Computed values

1. InSn3Y2 in No. 65: r²SCAN+rVV10 shear elastic modulus 32 GPa, modulus of elasticity in tension 82 GPa
2. Ta3Nb2B6 in Cmmm, (131) surface: DFT (r2SCAN) γ_surf 2.9 J/m²
3. C4RuSc3 in No. 71, (100) face: r²SCAN+rVV10 work function 3.7 eV
4. Co8Rh15S32Ti in No. 160: DFT (r2SCAN) theoretical band-gap energy 0.0 eV
5. PbTb4Te3 in No. 221: r²SCAN+rVV10 V/N 29 Å^3/atom
6. Ac4Ir6O19 in No. 197: DFT (r2SCAN) formation enthalpy -1.9 eV/atom
7. GeNa2O6Te in No. 163: DFT (r2SCAN) V/N 12 Å^3/atom [expt.: volume 11.96 Å³/atom (diffraction)]
8. CaPbTe2 in No. 166, neutral tellurium vacancy (V_Te): r²SCAN+rVV10 vacancy-induced change in total magnetic moment 0.00 Bohr magnetons
9. PtSbTi6 in No. 200: DFT (r2SCAN) bulk modulus 142 GPa
10. Al16CaO64Si16Sr7 in No. 147: hybrid DFT (HSE06) theoretical band-gap energy 6.6 eV
11. Cs3InO3 in No. 12: DFT (r2SCAN) V/N 25 Å^3/atom
12. Bi2LiNi in No. 164: DFT (r2SCAN) V/N 22 Å^3/atom
13. B2LaNi8Sr in No. 191: DFT (LDA) bulk modulus 170 GPa
14. CdNi2O6Te in No. 146: r²SCAN+U V/N 11 Å^3/atom
15. AlGa2Te3 in No. 12: an optimally tuned hybrid (PBE-based, with a spin-orbit correction) theoretical E_g,dir − E_g,fund (OT hybrid functional) 0.06 eV
16. Ga2O5Zn2 in No. 160, (10-11) face: DFT (r2SCAN) γ_surf 1.2 J/m²
17. CdHg2SeTe2 in No. 44: r²SCAN+rVV10 mean surface energy of the equilibrium morphology 0.30 J/m², fractional area of the dominant set of symmetry-equivalent faces on the Wulff polyhedron 54 %, Wulff shape flatness 1.22, Wulff shape elongation 1.08, Wulff shape sphericity Ψ 0.92, 5 nm particle formation energy -0.236 eV/atom
18. Ba3I2Si in No. 70: hybrid DFT (HSE06) theoretical direct band gap 0.58 eV, theoretical E_g^SOC 0.57 eV
19. C2TaV3 in No. 74, (010) face: DFT (r2SCAN) work function 3.5 eV
20. Al2LaMg4 in No. 65: DFT (r2SCAN) shear elastic modulus 31 GPa, modulus of elasticity in tension 78 GPa
21. SbSi2Ti5 in No. 140, interstitial helium atom (He_i): DFT (r2SCAN) binding energy for single-He insertion -1.54 eV, volume change on inserting one He atom 4.0 Å3, ΔM_tot of the cell on adding one He atom 0.00 Bohr magnetons
22. As4Ba4Ge in No. 218, (211) face: DFT (r2SCAN) γ_surf 0.7 J/m²
23. CeNiZn in No. 189: DFT (r2SCAN) shear elastic modulus 31 GPa, modulus of elasticity in tension 83 GPa
24. C2Pr2Te in No. 15: DFT (r2SCAN) V/N 23 Å^3/atom
25. Au3Ca3In in No. 63, (001) face: DFT (r2SCAN) γ_surf 0.7 J/m²
26. Pd5Pt3 in No. 166, (10-11) face: DFT (r2SCAN) γ_surf 1.6 J/m²
27. AgCu4Nd in No. 216, neutral copper vacancy (V_Cu): r²SCAN+rVV10 (remark: 4f moments left out) vacancy-induced change in total magnetic moment 0.00 Bohr magnetons
28. cubic Laves phase HfW2, (111) face, slab: large: DFT (r2SCAN) ΔE_H2O* (r2SCAN) -1.15 eV, ΔE_NH3* (r2SCAN) -1.36 eV, H2O adsorption energy minus NH3 adsorption energy with the r2SCAN meta-GGA functional 0.208 eV
29. BaBi2O6 in P-31m: DFT (r2SCAN) (remark: no self-trapped carrier was found) stabilization energy due to electron self-trapping 0.00 eV, self-trapping energy E_ST of an electron polaron on a metal or metalloid atom 0.00 eV
30. Ag3RbTb2Te5 in No. 63, (010) face: r²SCAN+rVV10 (remark: 4f levels left out) ionisation energy 4.0 eV
31. HfSSe2 in No. 11: DD-r²SCANH with spin-orbit coupling lowest direct band-to-band transition energy minus band gap in DD-r2SCANH 0.18 eV
32. AsO3Pr in No. 11: the study of doping limits (r²SCAN+rVV10, against HSE06's band edges) lowest Fermi level attainable by p-type doping, referenced to the VBM 0.81 eV